Within r²SCAN, Bi4Mn2Fe2O11 (space group P1) is found to have a computed least direct gap of 0.79 eV.
NaLuHgF6 (space group P-62c) was studied in PBE0, where its computed least direct gap equals 5.71 eV and its density equals 7.81 g/cm³.
NaLaO2 (space group I41/amd) was studied in HSE, where its computed least direct gap equals 4.63 eV.
Within r²SCAN, RaBaReO4 (space group I4mm) is found to have a computed least direct gap of 1.60 eV.
Within HSE, Ba2SbCl (space group Pnma) is found to have a computed least direct gap of 1.65 eV.
Experimentally, Sr2CaWO6 (P21/c) has an optical gap of 3.6 eV (at room temperature, from the onset of optical absorption). Sr2CaWO6 (space group Imm2) was studied in HSE, where its computed least direct gap equals 4.35 eV.
Ni2ScRuO6 (space group R3) was studied in r2SCAN+U, where its computed least direct gap equals 1.09 eV.
Experiment gives SbSI (Pnma) a smallest direct gap of 1.88 eV (paraelectric, along c, 298 K, E parallel to c, absorption edge). paraelectric SbSI was studied in HSE, where its computed least direct gap equals 2.31 eV.
In the lab, Zn2Mo3O8 (P63mc) shows a smallest direct gap of 1.9 eV (single crystal, photoelectrochemical photocurrent spectrum). Within HSE, Zn2Mo3O8 (space group P3m1) is found to have a computed least direct gap of 2.97 eV.
Within r2SCAN+rVV10, CdI2-type FeBr2 (space group P-3m1) is found to have a computed least direct gap of 0.79 eV.
Within HSE, Nd2AlO3N (space group I4mm) (remark: 4f levels left out) is found to have a computed least direct gap of 2.09 eV.
ordered W0.5Mo0.5O3 (space group P4mm) was studied in r²SCAN, where its computed least direct gap equals 0.48 eV.
NaDyO2 (space group C2/c) was studied in HSE (remark: 4f levels left out), where its computed least direct gap equals 5.92 eV.
In experiments on GeO2 (amorphous, glass), the density is 3.65 g/cm³. In experiments on GeO2 (rutile, P42/mnm), the optical gap is 5.35 eV (direct-allowed transition). GeO2 (space group Cmcm) was studied in HSE, where its computed least direct gap equals 3.60 eV, its density equals 5.39 g/cm³ and its energy above competing phases equals 144 meV/atom.
Rb2SrTa2O7 (space group I4/mmm) was studied in HSE, where its computed least direct gap equals 4.15 eV.
Nb2Ir2GaAs (space group I-42d) was studied in r²SCAN, where its computed least direct gap equals 0.58 eV.